Calculated properties

formula & symmetry & theory & remark & incompressibility [GPa] & experiment \\
\hline
rutile-type iron(II) fluoride & - & GGA-PBEsol & - & 112 & bulk modulus 100 GPa \\
palladium(II) selenide (PdSe) & Fm$\bar{3}$m & MACE-MPA-0 (machine-learned potential) & - & 105 & - \\
tungsten triselenide (WSe$_{3}$) & Pm$\bar{3}$m & PET-MAD-S 1.6 (machine-learned potential) & - & 79 & - \\
NbPb$_{2}$AlO$_{6}$ & Pmm2 & SevenNet-0+D3(BJ) (machine-learned potential) & - & 136 & - \\
BaNbMnBi2 & I-4m2 & SevenNet-0 (machine-learned potential) & - & 48 & - \\
rock-salt scandium nitride & - & MACE-MPA-0 (machine-learned potential) & - & 192 & bulk modulus 221 GPa (powder, synchrotron XRD in a diamond anvil cell to 53.9 GPa) \\
lithium hexafluoromanganate(IV) (Li$_{2}$MnF$_{6}$) & P4$_{2}$/mnm & GGA-PBE & - & 49 & - \\
CoRh & P$\bar{6}$m2 & GGA-PBE & - & 217 & - \\
rock-salt cadmium oxide & - & vdW-DF-cx & - & 144 & bulk modulus 150 GPa (powder, high-pressure X-ray diffraction) \\
AlIn$_{7}$As$_{3}$Sb$_{5}$ & P3m1 & PET-OMat-S (machine-learned potential) & - & 42 & - \\
Pb$_{2}$GeSi & R3m & MACE-MPA-0 (machine-learned potential) & - & 41 & - \\
Al$_{4}$As$_{3}$Sb & Amm2 & PBE+D3 & - & 64 & - \\
indium monotelluride-II & - & PET-MAD-S 1.6 (machine-learned potential) & - & 40 & bulk modulus 69.7 GPa (6-coordinate) \\
Zr & Fm-3m & LAK & - & 85 & Zr (P63/mmc): bulk modulus 94.7 GPa (300 K, isothermal) \\
Mn$_{3}$RuS$_{8}$ & R$\bar{3}$ & PET-OMat-S (machine-learned potential) & - & 214 & - \\
ZrRbCsCl$_{6}$ & F$\bar{4}$3m & PET-OMAD-S (machine-learned potential) & - & 13 & - \\
4H-silicon & - & CHGNet 0.3.0 (machine-learned potential) & - & 75 & Si (Fd-3m): bulk modulus 98.8 GPa (300 K) \\
AlGaP$_{2}$ & P3m1 & GFN1-xTB (tight binding) & - & 69 & - \\
Co$_{3}$RhSi$_{4}$ & R3 & GGA-PBE & - & 215 & - \\
Sc$_{2}$SeTe$_{2}$ & R$\bar{3}$m & LDA & - & 41 & - \\
lithium selenide (Li$_{2}$Se) & Fm$\bar{3}$m & PET-OMat-S (machine-learned potential) & - & 39 & - \\
NiAs-type cobalt arsenide & - & SevenNet-l3i5 (machine-learned potential) & - & 163 & CoAs (MnP-type orthorhombic, Pnma): bulk modulus 123 GPa (high-pressure diffraction) \\
fcc nickel & - & GGA-PBEsol & doubtful & 225 & bulk modulus 177.3 GPa (293 K, unmagnetised, soft) \\
Rh$_{6}$MoNb & P$\bar{6}$m2 & SevenNet-0 (machine-learned potential) & - & 244 & - \\